Within HSE06@PBE, Al2S3 in Cc (on the lattice of Ga2S3) is found to have a calculated VBM–CBM gap of 3.83 eV. In experiments on unstrained Al2S3 (P61), the band gap is 4.1 eV.
indium(II) telluride (InTe) in C2/m was studied in HSE06@PBE (remark: doubtful: the step to a band edge, which was taken from another method's bands, may not hold here), where its calculated VBM–CBM gap equals 0.47 eV. When InTe (tetragonal TlSe-type, I4/mcm) is measured, the band gap is 0.4 eV (77 K, scanning tunnelling spectroscopy).
Within PBE+D3(BJ), BiS2 in P63/mmc is found to have a calculated VBM–CBM gap of 0.00 eV. In the lab, BiS2 (C2/m) shows an optical gap of 1.1 eV (at an unstated temperature, by UV-Vis-NIR spectroscopy).
Zn3InGaO6 in R3m (under uniaxial strain of +1.5% in the [0001] direction) was studied in PBE, where its calculated VBM–CBM gap equals 0.89 eV. Experiment gives Zn3InGaO6 (amorphous) an optical gap of 2.95 eV (298 K, nominal target composition, film Zn content differs, Tauc plot).
hexagonal LaH3O3 in P63/m was studied in r2SCAN, where its calculated VBM–CBM gap equals 4.17 eV.
Within PBE, NiPtF6 in R-3 (remark: doubtful) is found to have a calculated VBM–CBM gap of 1.07 eV.
Within WC, CsBrF in I4/mmm is found to have a calculated VBM–CBM gap of 2.58 eV.
Ti2InN in P63/mmc (+1.5% uniaxial strain along [0001]) was studied in LDA, where its calculated VBM–CBM gap equals 0.00 eV. As measured, unstrained Ti2InN (Cr2AlC type, P63/mmc) has a band gap of 0 eV (a metal, no gap).